DFT results

Ge2Si (space group P3m1) by HSE06@PBE -> calculated minimum direct energy gap 1.367 eV
InGa2P2As (space group I-4m2) by LDA -> calculated minimum direct energy gap 0.310 eV
B2AsSb (space group R3m), +2% axial strain along [0001] at fixed cross-section by HSEsol -> calculated minimum direct energy gap 2.301 eV
Lu2Si2O7 (space group C2/m) by PBEsol0 -> calculated minimum direct energy gap 7.040 eV [experimental value: optical gap 7.15 eV (10 K, exciton peak in synchrotron VUV luminescence excitation)]
MgZnO2 (space group R-3m), uniaxially strained by -1.5% along [0001] by HSE06@PBE -> calculated minimum direct energy gap 4.943 eV [experimental value: MgZnO2 (alloy, P63mc): band gap 4.5 eV (film)]
ZnGa6SiN8 (space group Pm), at 3 GPa by PBE0@PBE -> calculated minimum direct energy gap 3.947 eV
niobium(V) bromide (NbBr5) (space group I4/m) by HSE06 -> calculated minimum direct energy gap 1.964 eV
LiNaBr2 (space group P4/mmm) by WC -> calculated minimum direct energy gap 3.153 eV